DFT results

HSE06 run on Cs8LiNi11S16 in Amm2 (remark: doubtful) finished: largest local spin magnetic moment μ_spin = 0.137 Bohr magnetons
HISS run on NiSeO3 in Pnma, (100) surface, 8.8 Å film (remark: not the ground state) finished: largest local spin magnetic moment μ_spin = 1.804 Bohr magnetons
PBEsol run on (001) ZnVO3 surface in Pnma, orthorhombic, slab thickness = 7.5 Å finished: largest local spin magnetic moment μ_spin = 1.332 Bohr magnetons
SCAN+rVV10 run on Sn6SiO8 in F-43m, cubic, Bi_Si defect, 1/4 substitution finished: largest local spin magnetic moment μ_spin = 0.024 Bohr magnetons
r2SCAN+D3(BJ) run on Cs2MoF6 in P-3m1, trigonal finished: largest local spin magnetic moment μ_spin = 1.270 Bohr magnetons
r2SCAN+D3(BJ) run on Sr3CaRu2O9 in P21/c, monoclinic (remark: not the ground state) finished: largest local spin magnetic moment μ_spin = 1.692 Bohr magnetons [lab value: ordered moment = 1.77 μB (for Ru, 1.5 K, neutron powder diffraction)]
MS-B86bl run on MnIn2GeO6 in R3, rhombohedral finished: largest local spin magnetic moment μ_spin = 4.514 Bohr magnetons
r2SCAN run on SrCuW2O8 in P-1, triclinic, La_Sr defect, 1/4 substitution finished: largest local spin magnetic moment μ_spin = 0.603 Bohr magnetons
Hartree-Fock run on CuMoO4-III (remark: not the ground state) finished: largest local spin magnetic moment μ_spin = 0.937 Bohr magnetons
PBEsol run on CaMoSiO5 in C2/c, monoclinic, Vac_Ca⁰ defect, 32 atoms/cell finished: largest local spin magnetic moment μ_spin = 0.897 Bohr magnetons
PBEsol run on Cs4Cl3Br in Pm-3m, cubic, Vac_Cs⁰ defect (next to 2 Br and 4 Cl), 32 atoms/cell finished: largest local spin magnetic moment μ_spin = 0.156 Bohr magnetons
HSE06 run on Mg2CoBr6 in P-31m finished: largest local spin magnetic moment μ_spin = 2.661 Bohr magnetons